DFT (r2SCAN) gives the barium beryllium oxide BaBe3O4 in P6322, #182 a volume per atom of 11 Å^3/atom.

DFT-PBE gives the Pd-Sn compound Pd2Sn in Pnma, #62 a volume per atom of 17 Å^3/atom.

r2SCAN+U gives the barium manganese ruthenium oxide Ba3MnRu2O9 in R-3m, #166 a volume per atom of 14 Å^3/atom.

hybrid DFT (HSE06) predicts that Li4PbO4 in Cmcm has a volume per atom of 11 Å^3/atom. In the lab, it shows a volume of 10.99 Å³/atom (diffraction).